Computed values

| Formula | Symmetry | Case | Method | Remark | Result | expt. |
|---|---|---|---|---|---|---|
| nickel dioxide (NiO2) | #227 | temperature: 300 | Boltzmann equation in PET-OMat, on a structure that the potential relaxed and DFT didn't | - | orientationally averaged κph at T = 300 K from the BTE with MLIP force constants 38.84 W m⁻¹ K⁻¹; phonon thermal conductivity in the direction of highest conductivity at 300 K from Boltzmann transport calculations with an ML potential 38.84 W m⁻¹ K⁻¹; smallest eigenvalue of κ_lat (ML potential, phonon BTE, T = 300 K) 38.84 W m⁻¹ K⁻¹; lattice thermal conductivity anisotropy ratio κ_max/κ_min at 300 K (BTE, machine-learned potential) 1.00; average lattice thermal conductivity without isotope scattering at 300 K from the Boltzmann transport equation with a machine-learned interatomic potential 41.12 W m⁻¹ K⁻¹; MLIP-predicted mean relative line width of the phonon modes at 300 K from the Peierls-Boltzmann equation 0.29 % | - |
| Ir2TaTiSiAs | #115 | temperature: 300 | Boltzmann equation in PET-MAD, on a structure that the potential relaxed and DFT didn't | - | orientationally averaged κph at T = 300 K from the BTE with MLIP force constants 18.05 W m⁻¹ K⁻¹; phonon thermal conductivity in the direction of highest conductivity at 300 K from Boltzmann transport calculations with an ML potential 20.04 W m⁻¹ K⁻¹; smallest eigenvalue of κ_lat (ML potential, phonon BTE, T = 300 K) 14.08 W m⁻¹ K⁻¹; lattice thermal conductivity anisotropy ratio κ_max/κ_min at 300 K (BTE, machine-learned potential) 1.42; average lattice thermal conductivity without isotope scattering at 300 K from the Boltzmann transport equation with a machine-learned interatomic potential 18.23 W m⁻¹ K⁻¹; MLIP-predicted mean relative line width of the phonon modes at 300 K from the Peierls-Boltzmann equation 0.42 % | - |
| Cu9Sc5Se12 | Cm | - | the study of doping limits (r2SCAN+rVV10, against HSE06's band edges) | - | VBM-referenced Fermi energy at the hole-doping limit -0.32 eV; n-type doping limit below the CBM 1.10 eV | - |
| orthorhombic lanthanum gallate | #62 | - | GGA-PBEsol | - | hole self-trapping energy from the ab initio polaron equations 0.27 eV; hole polaron eigenvalue above the VBM from the ab initio polaron equations 0.94 eV; RMS localisation radius of the STH 3.2 Å; maximum ionic displacement upon hole self-trapping 0.14 Å; EST (electron, polaron equations) 0.00 eV; depth of the self-localised electron level obtained by solving the polaron equations 0.00 eV | - |
| Sn2HfO4 | #135 | - | HSE06 | - | theoretical band gap 2.7 eV | - |
| Mg3Cd5SbN | P4mm | wavelength: 800, thickness: 10 | r2SCAN, from the optical spectrum | - | intraband plasma energy ħω_p 4.44 eV | - |
| NbTaPo4Te2 | #38 | spin-orbit: if heavy | Eliashberg theory (on r2SCAN's linear response, with PBEsol's spin-orbit correction) | - | clean-limit coherence length (r2SCAN, with any SOC correction) 289 nm; twice the first moment of the Eliashberg function α²F(ω) 82 meV² | - |
| AgGaGe2AsP3 | P1 | - | HSE06 | - | theoretical direct band gap 0.96 eV; theoretical SOC-corrected band gap 0.88 eV | - |
| PtNdSe3 | #63 | - | r²SCAN | 4f moments left out | magnetic moment per atom 0.0 μB per atom | - |
| Fe4PbSr6O10Br4Cl2 | #115 | - | r2SCAN+U | - | theoretical direct band gap 2.19 eV; theoretical SOC-corrected band gap 1.93 eV | - |
| Cu3SeS2 | #44 | - | r²SCAN | - | compression modulus 87 GPa | - |
| NdCrB4 | Cmmm | (221) surface | r²SCAN | - | surface energy 2.3 J/m² | - |
| CuRbCs2SiTe4 | #8 | - | r²SCAN | - | D_calc 4.21 g/cm3; energy above the convex hull of competing phases 31 meV per atom; cohesive energy 2.99 eV per atom | - |
| Ba3Ag2 | R-3 | - | r2SCAN+rVV10 | - | formation energy per atom -0.2 eV per atom | - |
| Ti3Tb4O12 | #2 | (011)-oriented surface | r²SCAN | - | surface energy 1.4 J/m² | - |
| In5SnSb3Te | P1 | - | HSE06 | - | theoretical band gap 0.3 eV | - |
| CuSrO2 | #63 | - | derived from displacements and Berry phases for the dielectric response (r2SCAN+U) | - | ω_min of the polar optical modes 140 cm^-1 | - |
| MgIn2P4 | I-42d | temperature: 300, grain: 20 | r2SCAN+rVV10 | - | lattice thermal conductivity κL in the c direction at 300 K from the phonon BTE with the r2SCAN functional 6.89 W m⁻¹ K⁻¹ | - |
| silicon phosphide (SiP) | #12 | - | G₀W₀@r2SCAN | - | lowest direct Eg^QP (G0W0 from r2SCAN) 1.79 eV; energy of the minimum direct gap above Eg in r²SCAN-based G₀W₀ 0.75 eV | SiP (Cmc21): band gap = 1.71 eV |
| Zn2SiAs3 | #44 | - | r²SCAN | - | D_calc 4.93 g/cm3; energy above the convex hull of competing phases 54 meV per atom; cohesive energy 2.91 eV per atom; Fermi-level density of states 0.19 per eV per atom | - |
| WZr2N2 | #139 | spin-orbit: if heavy | Ziman's formula (on r2SCAN's electron-phonon coupling, with PBEsol's spin-orbit correction) | - | r2SCAN phonon-limited temperature coefficient of resistivity α at 300 K with any correction for spin-orbit coupling 0.422 % per K | - |
| AgGe2P3 | #36 | - | HSE06+D3 | - | formation energy per atom 0.1 eV per atom | - |
| Li2MgTiO4 | Pc | - | HSE06 | - | theoretical band gap 6.8 eV | - |
| AuZn2 | P-62m | start: r²SCAN | G₀W₀@r2SCAN | - | excited-electron lifetime at 2 eV from one-shot GW 17.7 fs; electron inelastic mean free path λ at 2 eV in the G0W0 approximation 16.3 nm; hot-hole lifetime at 2 eV (G0W0) 11.7 fs; G0W0 hole inelastic mean free path at 2 eV 11.2 nm; electron inelastic mean free path λ at 5 eV in the G0W0 approximation 3.7 nm | - |